Calculated properties

Experiment gives MgSe (Fm-3m) a bulk modulus of 62.8 GPa (powder, energy-dispersive X-ray diffraction under pressure). We ran DFT-PBE on cubic MgSe (F4̄3m) (on the lattice of MgS) and found that its compression modulus is 81 GPa.
When defect chalcopyrite CdGa2S4 (I-4) is calculated with PBE+D3, the compression modulus is 42 GPa.
We ran DFT-r2SCAN on In3AsSb2 (Imm2) and found that its compression modulus is 50 GPa.
We ran r²SCAN+rVV10 on tetragonal Be₃CdO₄ (I4̄2m) (on the lattice of Be3ZnO4) and found that its compression modulus is 269 GPa.